Calculated properties

AuScO2 (P6_3/mmc), +3% biaxial strain in (0001), no Poisson relaxation by hybrid DFT (HSE06) (remark: doubtful: the step to a band edge, which was taken from another method's bands, may not hold here) → computed band gap E_g 3.35 eV
PdNi2 (P-3m1), under uniaxial strain of +1% in the [0001] direction by DFT (PBEsol) (remark: doubtful) → spin polarization near E_F -76.55 %
Ga2TeS (R-3m) by DFT (r2SCAN) → crystallographic density D_x 5.791 g/cm³, mean nearest-neighbour (NN) spacing 2.736 Å, lattice constant a 3.931 Å, c-axis length 19.23 Å, avg. NN distance at the Ga site (6 neighbors) 2.781 Å
Sr2ZrRuO6 (P4/mbm), under uniaxial strain of -1% in the [110] direction by DFT (LDA) → near-Fermi-level density of states (DOS, window half-width ≈ 0.4 eV) 0.356 states/eV per atom, energy relative to the unstrained structure 0.972 meV per atom, uniaxial stress σ (positive in tension) -2.377 GPa
Ti2SiGe (Pmmm), +0.5% biaxial strain in the (001) plane by rev-vdW-DF2 → computed band gap E_g 0.00 eV
LaB2O4Cl (P-1), 4 GPa by DFT (PBEsol) → computed band gap E_g 4.88 eV
W3MoTe8 (P-6m2), +3% biaxial strain in (0001), no Poisson relaxation by DFT (LDA) → hole effective mass m_h* harmonically averaged over directions 1.063 m₀
zincblende GaSb (F-43m), +3% biaxial strain in (001), no Poisson relaxation by DFT (PBE) → minimum optical phonon frequency ω_min at the Γ point (imaginary modes negative) 201.0 1/cm
AlB2-type NbB2 by DFT (r2SCAN) → lattice constant a 3.101 Å, c-axis length 3.323 Å, crystallographic density D_x 6.871 g/cm³, mean nearest-neighbour (NN) spacing 2.008 Å, shortest B–X distance (X in the first shell) 1.791 Å, d_max from B to its first coordination shell 1.791 Å; vs lab value: a = 3.089, c = 3.303 Å (AlB2 type (C32), ideal composition, X-ray diffraction), density 6.97 g/cm³ (hexagonal)
AuCu7O4 (P2/m) by MACE-MPA-0+D3(BJ) (machine-learned potential) → formation energy per atom -0.35 eV/atom
HfVAsP (Imm2), in the unit cell of TaVAsP by vdW-DF-cx → total magnetic moment per atom 0.00 μB per atom
CaZrIn3Sn3 (P4mm) by SevenNet-0 (machine-learned potential) → average volume per atom 25.4 A^3/atom
WSeO6 (P2_1), in the unit cell of WMoO6 by DFT (r2SCAN) (remark: doubtful) → hole effective mass m_h* harmonically averaged over directions 1.739 m₀
La2FeO4 (Fmmm) by DFT (PBEsol) (remark: not the ground state) → average volume per atom 13.4 A^3/atom
In3GaN4 (Pm) by CHGNet 0.3.0 (machine-learned potential) → average volume per atom 14.9 A^3/atom
Sr4Cr6SO16 (C2) by PBE+U → formation energy per atom -2.39 eV/atom
Bi-I, under uniaxial strain of +3% in the [1-100] direction by AM05 → computed band gap E_g 0.00 eV; vs lab value: unstrained Bi (R-3m): smallest direct gap 0.01 eV (0 K, L-point gap of a semimetal, indirect band overlap)
Al3P2As (P3m1) by DFT (PBE) → elastic stiffness constant C13 38.80 GPa, elastic stiffness constant C33 154.2 GPa, elastic stiffness constant C44 39.34 GPa
ScPb2TaO6 (Amm2) by HSEsol → computed band gap E_g 3.87 eV
cubic perovskite RbMgF3 (Pm-3m) by DFT (LDA) (remark: doubtful) → hole effective mass m_h* harmonically averaged over directions 2.551 m₀
BiAs3Se2Te4 (Imm2) by revPBE → average volume per atom 29.6 A^3/atom
HfTaV2Si4 (Pmmm) by DFT (PBE) (remark: doubtful: it includes the strain energy of another functional's geometry) → formation energy per atom -0.29 eV/atom
rutile HfO2 by WC → average volume per atom 12.5 A^3/atom; vs lab value: HfO2 (P21/c): volume 11.53 Å³/atom (diffraction)
HfTiO4 (P4/nbm) by hybrid DFT (HSE06) → computed lowest direct bandgap 4.706 eV